{"formula": "CdWSe4", "sg": "P2/c", "xc": "PET-OMat-S (machine-learned potential)", "remark": "without LO-TO splitting", "highest optical phonon frequency at Γ [cm^-1]": 261}
{"formula": "NiPt6Co4Fe", "sg": "Pmm2", "xc": "DFT-PBEsol", "volume [A^3/atom]": 13}
{"formula": "CoNi7", "sg": "P-6m2", "xc": "EAM (force field)", "remark": "without LO-TO splitting", "highest optical phonon frequency at Γ [cm^-1]": 310}
{"formula": "BiSF", "sg": "P3m1", "xc": "LDA (VWN)", "remark": "doubtful: it includes the strain energy of another functional's geometry", "structural energy difference relative to the Pnma form [meV per atom]": 70.82}
{"formula": "MgSnPbTe3", "sg": "Imm2", "xc": "DFT-r2SCAN", "mass per unit volume [g/cm³]": 6.460, "mean distance to the closest neighbouring atom [Å]": 3.057, "a-axis lattice constant [Å]": 4.434, "unit-cell parameter b [Å]": 6.363, "unit-cell parameter c [Å]": 13.36, "average distance from the Mg site to its 6 nearest neighbors [Å]": 3.059}
{"formula": "ordered HgGe0.5Si0.5As2", "sg": "Fmm2", "xc": "DFT-r2SCAN", "density of electronic states g(E) within roughly 0.4 eV on either side of the Fermi level [states/eV per atom]": 0.202}
{"formula": "Co3Si2", "sg": "R-3m", "case": "on the lattice of Co3Ge2", "xc": "v2-sregTM", "calculated VBM–CBM gap [eV]": 0.0}
{"formula": "ordered In0.25Al0.75Sb0.625As0.375", "sg": "P3m1", "case": "-1.5% biaxial strain in the (0001) plane", "xc": "r2SCAN+rVV10", "median optical excitation energy [eV]": 4.079, "E(ε) − E(0) [meV per atom]": 5.288, "average in-plane normal stress (+ tensile, − compressive) [GPa]": -2.051}
{"formula": "Ca2Sr2Sb2Se", "sg": "I4/mmm", "case": "on the lattice of Ba2Ca2Sb2Se", "xc": "DFT (LDA)", "conduction-band effective mass [mₑ]": 0.09}
{"formula": "GaPtV", "sg": "P6_3/mmc", "xc": "DFT-HSE06", "remark": "not the ground state; doubtful", "calculated VBM–CBM gap [eV]": 0.0}
{"formula": "krypton (Kr)", "sg": "Im-3m", "xc": "HSE06+D3", "mass per unit volume [g/cm³]": 2.514, "mean distance to the closest neighbouring atom [Å]": 4.159, "a-axis lattice constant [Å]": 4.802, "minimum nearest-neighbour distance for Kr [Å]": 4.159, "expt.": "Kr (solid, Fm-3m): density = 3.09 g/cm³ (solid, cryogenic)"}
{"formula": "ordered Sn0.5Si2.5N4", "sg": "Pm", "xc": "DD-RSH-CAM", "calculated VBM–CBM gap [eV]": 5.5}
{"formula": "Au3Sr4Sb", "sg": "I4/mmm", "xc": "DFT-HSE06", "density of electronic states g(E) within roughly 0.2 eV on either side of the Fermi level [states/eV per atom]": 0.464}
{"formula": "Bi2ZnSe4", "sg": "R3m", "xc": "r2SCAN+D3(BJ)", "heat of formation [eV per atom]": -0.4}
{"formula": "BaSbAs", "sg": "P2_1/m", "case": "-1% uniaxial strain along [001]", "xc": "DFT-r2SCAN", "E(ε) − E(0) [meV per atom]": 0.523, "uniaxial tensile stress (negative in compression) [GPa]": -0.481}
{"formula": "ordered Sn1.5Si1.5Pb", "sg": "P3m1", "case": "at 2 GPa", "xc": "MS2", "volume [A^3/atom]": 29}
{"formula": "delafossite YCuO2", "sg": "R-3m", "case": "+1% biaxial strain in the (0001) plane", "xc": "DFT-r2SCAN", "E(ε) − E(0) [meV per atom]": 1.683, "average in-plane normal stress (+ tensile, − compressive) [GPa]": 1.945}
{"formula": "NbTi3Si2", "sg": "Cmcm", "xc": "PET-OMat-S (machine-learned potential)", "volume [A^3/atom]": 16}
{"formula": "KRb2I3Br6", "sg": "C2/m", "xc": "DFT (LDA)", "conduction-band effective mass [mₑ]": 0.68}
{"formula": "InMn7N2", "sg": "P4/mmm", "xc": "MACE-MPA-0 (machine-learned potential)", "compression modulus [GPa]": 134}
{"formula": "CuAuCs2Te2", "sg": "C2/m", "xc": "PET-OMat-S+D3(BJ) (machine-learned potential)", "VRH shear modulus G [GPa]": 4.00, "isotropic Young's modulus in the Voigt–Reuss–Hill (VRH) scheme [GPa]": 10.73, "polycrystalline Poisson's ratio ν (Hill average)": 0.340, "polycrystalline longitudinal sound velocity [km/s]": 1.781, "v_t (polycrystal) [km/s]": 0.877, "elastic-constant Debye temperature T_D [K]": 84.64}
{"formula": "C16H2Br2F10N4", "sg": "P-1", "case": "at 2 GPa", "xc": "AM05", "remark": "doubtful", "m_h* (harmonic average over directions) [mₑ]": 2.307}
{"formula": "Zr2MnZn", "sg": "P4/mmm", "xc": "N12-SX", "calculated VBM–CBM gap [eV]": 0.0}
{"formula": "Al5Cu3", "sg": "C2/m", "case": "at 4 GPa", "xc": "optB88-vdW", "density of electronic states g(E) within roughly 0.2 eV on either side of the Fermi level [states/eV per atom]": 0.314}
{"formula": "AlMn2CrB4", "sg": "Pmmm", "xc": "rSCAN", "calculated VBM–CBM gap [eV]": 0.0}
{"formula": "La2Sb2O4I3Br", "sg": "I4mm", "xc": "optB88-vdW", "conduction-band effective mass [mₑ]": 0.24}
{"formula": "niobium diphosphide (NbP2)", "sg": "C2/m", "case": "+2% biaxial strain in the (001) plane", "xc": "DFT-HSE06", "E(ε) − E(0) [meV per atom]": 13.85, "average in-plane normal stress (+ tensile, − compressive) [GPa]": 6.080}
{"formula": "Ir8Zr", "sg": "I4/mmm", "xc": "DFT-PBEsol", "volume [A^3/atom]": 15}
{"formula": "CaIrO3-type aluminium oxide", "sg": "Cmcm", "case": "at 4.5 GPa", "xc": "DFT-r2SCAN", "volume [A^3/atom]": 8, "expt.": "Al2O3 (R-3c) at ambient pressure: volume = 8.49 Å³/atom (298 K, diffraction)"}
{"formula": "ZnHg2La", "sg": "Fm-3m", "xc": "PET-MAD-S 1.6 (machine-learned potential)", "compression modulus [GPa]": 68}
{"formula": "Ge6Se5Te", "sg": "C2/m", "case": "-3% biaxial strain in the (010) plane", "xc": "DFT-r2SCAN", "remark": "doubtful", "shortest Ge–neighbor distance in the first coordination shell [Å]": 2.627, "maximum distance from Ge to its first-shell neighbors [Å]": 3.002}
{"formula": "C4Cl3CoO4Pb", "sg": "R3", "xc": "rVV10", "VRH shear modulus G [GPa]": 4.57, "isotropic Young's modulus in the Voigt–Reuss–Hill (VRH) scheme [GPa]": 11.99, "elastic stiffness coefficient c11 [GPa]": 16.52, "elastic stiffness coefficient c12 [GPa]": 8.21, "elastic stiffness coefficient c13 [GPa]": 5.37}